Simulation summary

crystal & symmetry & case & theory & remark & result & experiment \\
\hline
CoCrTa₂ & Fm3̄m & - & GAM & - & V/N 15 Å³/atom & - \\
Ni₄PdSc & F4̄3m & +1.5% axial strain in the [110] direction & r2SCAN & - & V/N 13 Å³/atom & - \\
pyrite-type lead dioxide & Pa3̄ & - & CAM-B3LYP & - & V/N 13 Å³/atom & PbO2 (P42/mnm): volume 13.88 Å³/atom (diffraction) \\
B₂PAs & I4̄2d & - & r2SCAN & - & V/N 13 Å³/atom & - \\
AgGaO₂ (silver gallium oxide) & I4̄2d & -2.4% axial strain in the [110] direction & HSE06 & - & V/N 14 Å³/atom & unstrained AgGaO2 (Pna21): volume 13.59 Å³/atom (293 K, diffraction) \\
BiAgSTe & R3m & at the lattice parameters of NaBiSTe & GLLB-SC & - & calculated band gap 1.2 eV & - \\
CdKCl₂Br & P4/mmm & - & PET-MAD-S 1.6 (machine-learned potential) & - & K0 33 GPa & - \\
Ta4ZnAlN2 & P-6m2 & - & PBEsol & without LO-TO splitting & highest Γ-point phonon frequency 611 cm⁻¹ & - \\
AlN (aluminum nitride) & - & -1.6% isotropic strain within the (112̄0) plane & LDA & - & strain energy 6.687 meV atom⁻¹; average in-plane stress (tensile positive) -6.574 GPa & - \\
SiC (silicon carbide) & P4₂/mnm & -1.6% isotropic strain within the (001) plane & r2SCAN & - & calculated minimum direct band gap 2.899 eV & unstrained SiC (cubic, F-43m): smallest direct gap 6.0 eV (300 K) \\
Ga₄InMgS₈ & F4̄3m & -2% axial strain in the [111] direction & CHGNet 0.3.0 (machine-learned potential) & - & V/N 21 Å³/atom & - \\
ZrHfSe₂Te₂ & Cm & - & optPBE-vdW & - & electronic density of states near the Fermi level (within about 0.2 eV) 0.190 states/eV per atom & - \\